First-principles data

* monoclinic lutetium gallium aluminum oxide (LuGa2AlO6) in #8: DFT-PBE volume 12.4 Å³ per atom
* orthorhombic Ba2AuSbS4 in #47, pressure: 1.5 GPa: PET-OMat-S (machine-learned potential) (remark: doubtful: it relaxed to a cell whose proportions differ from the given one's by over 8%) volume 28.6 Å³ per atom
* zinc-blende BP in F-43m: PET-OMat-S (machine-learned potential) volume 11.7 Å³ per atom [measured: volume = 11.77 Å³/atom (diffraction)]
* orthorhombic GaAlB2N4 in #38, +1% strain applied along the [100] axis: DFT (r2SCAN) volume 8.3 Å³ per atom
* rhombohedral strontium aluminum titanium oxide (SrAl2TiO6) in #155: DFT-PBE volume 10.4 Å³ per atom
* α-ditungsten carbide in #164: r²SCAN+SOC volume 12.5 Å³ per atom
* monoclinic MnFe2CoNi2 intermetallic in #10, +0.8% strain applied along the [010] axis: DFT-PBE volume 11.7 Å³ per atom
* wurtzite zinc selenide, under biaxial strain of +2% in the (0001) plane: DFT-PBEsol volume 23.0 Å³ per atom [measured: unstrained ZnSe (P63mc): volume = 22.39 Å³/atom (diffraction)]
* monoclinic indium vanadium arsenide (In3V3As8) in #6: DFT-PBEsol volume 23.9 Å³ per atom
* rhombohedral magnesium cadmium mercury sulfide (Mg2Cd2HgS5) in #160, -1.5% strain applied along the [0001] axis: DFT-PBEsol volume 23.9 Å³ per atom
* rhombohedral ordered Cd0.8Zn0.2O in #166, under biaxial strain of +0.8% in the (0001) plane: PET-OMAD-S (machine-learned potential) volume 12.4 Å³ per atom
* trigonal magnesium beryllium oxide (MgBeO2) in #156, +0.5% strain applied along the [1-100] axis: DFT (LDA) volume 9.2 Å³ per atom
* trigonal Mo4Cr4CN7 in #156, under biaxial strain of -2% in the (0001) plane: DFT-PBE (remark: doubtful) volume 8.9 Å³ per atom
* cubic strontium chromium rhenium oxide in #225: SevenNet-l3i5 (machine-learned potential) volume 12.5 Å³ per atom
* cubic potassium fluoride in #225, +1% strain applied along the [001] axis: revPBE+D3(BJ) volume 19.4 Å³ per atom [measured: unstrained KF (Fm-3m): volume = 19.11 Å³/atom (diffraction)]
* trigonal magnesium zinc oxide (MgZn5O6) in #156, -1.5% strain applied along the [1-100] axis: PET-OMat-S+D3(BJ) (machine-learned potential) volume 12.0 Å³ per atom